Computed values

Within HSE06, orthorhombic Cs$_{3}$O$_{4}$Sb (Imm2) is found to have a lattice parameter a of 6.722 Å, a unit-cell edge length b of 9.207 Å, a unit-cell edge length c of 7.044 Å, a mass per unit volume of 4.453 g/cc and a mean distance to the closest neighbouring atom of 2.232 Å.

Within r2SCAN, an ultrathin sheet of MoTe$_{2}$ (molybdenum telluride) is found to have a lattice parameter a of 3.486 Å, a unit-cell edge length b of 6.343 Å, a mean distance to the closest neighbouring atom of 2.739 Å, a thickness excluding van der Waals radii of 4.102 Å, a minimum first-shell distance around Te of 2.696 Å and a longest Te–neighbour distance in the first coordination sphere of 2.836 Å.

Within r2SCAN, orthorhombic Ca$_{8}$Mg$_{5}$Zn intermetallic (Cmmm) is found to have a lattice parameter a of 5.387 Å, a unit-cell edge length b of 31.15 Å, a unit-cell edge length c of 5.385 Å, a mass per unit volume of 1.865 g/cc, a mean distance to the closest neighbouring atom of 3.287 Å and a minimum first-shell distance around Zn of 3.294 Å.

Within HSE06+D3, TlGaSSe (P3m1) (+2.25% uniaxial strain along [1-100]) is found to have a lattice parameter a of 3.891 Å, a unit-cell edge length c of 8.187 Å, a mass per unit volume of 6.046 g/cc, a mean distance to the closest neighbouring atom of 2.518 Å, a minimum first-shell distance around Se of 2.654 Å and a longest Se–neighbour distance in the first coordination sphere of 2.661 Å.

Within r2SCAN, tetragonal CuOPTh (P4/nmm) (ε$_{biax}$ = -1% in the (110) plane) is found to have a lattice parameter a of 3.890 Å, a unit-cell edge length c of 8.223 Å, a mass per unit volume of 9.146 g/cc, a mean distance to the closest neighbouring atom of 2.384 Å, a minimum first-shell distance around P of 2.386 Å and a longest P–neighbour distance in the first coordination sphere of 2.386 Å. In the lab, unstrained CuOPTh (P4/nmm) shows a = 3.894 Å.

orthorhombic Ti$_{3}$MoSi$_{4}$ (titanium molybdenum silicide) (Pmmm) (ε$_{biax}$ = -1.5% in the (001) plane) was studied in r2SCAN, where its lattice parameter a equals 3.469 Å, its unit-cell edge length b equals 4.286 Å, its unit-cell edge length c equals 7.631 Å, its mass per unit volume equals 5.150 g/cc, its mean distance to the closest neighbouring atom equals 2.575 Å and its minimum first-shell distance around Ti equals 2.572 Å.

Within PBEsol, orthorhombic MnFe$_{3}$ intermetallic (Pmma) (+3% uniaxial strain parallel to [100]) is found to have a lattice parameter a of 4.041 Å, a unit-cell edge length b of 3.946 Å, a unit-cell edge length c of 5.473 Å, a mass per unit volume of 8.466 g/cc, a mean distance to the closest neighbouring atom of 2.393 Å and a minimum first-shell distance around Mn of 2.380 Å.

Within r2SCAN, cubic Co$_{2}$AgS$_{4}$ (cobalt silver sulfide) (Fd-3m) is found to have a lattice parameter a of 9.699 Å, a mass per unit volume of 5.154 g/cc, a mean distance to the closest neighbouring atom of 2.282 Å, a minimum first-shell distance around S of 2.261 Å and a longest S–neighbour distance in the first coordination sphere of 2.409 Å.

Within r2SCAN, orthorhombic Ni$_{2}$AgSn intermetallic (Ama2) is found to have a lattice parameter a of 4.406 Å, a unit-cell edge length b of 9.724 Å, a unit-cell edge length c of 5.424 Å, a mass per unit volume of 9.829 g/cc, a mean distance to the closest neighbouring atom of 2.600 Å and a minimum first-shell distance around Sn of 2.594 Å.

Within r2SCAN, In2Ga4PSb5 (P3m1) is found to have a lattice parameter a of 4.347 Å, a unit-cell edge length c of 21.62 Å, a mass per unit volume of 5.391 g/cc and a mean distance to the closest neighbouring atom of 2.643 Å.

Within r2SCAN, ZrNbGa (I4/mmm) (+1% uniaxial strain along [110]) is found to have a lattice parameter a of 3.872 Å, a unit-cell edge length c of 15.19 Å, a mass per unit volume of 7.404 g/cc, a mean distance to the closest neighbouring atom of 2.775 Å, a minimum first-shell distance around Nb of 2.723 Å and a longest Nb–neighbour distance in the first coordination sphere of 2.814 Å.

monoclinic MgGaF$_{5}$ (magnesium gallium fluoride) (C2/c) was studied in HSE06, where its lattice parameter a equals 8.428 Å, its unit-cell edge length b equals 6.001 Å, its unit-cell edge length c equals 7.461 Å, its mass per unit volume equals 3.735 g/cc, its mean distance to the closest neighbouring atom equals 1.874 Å and its conventional unit cell angle β equals 117.0 °.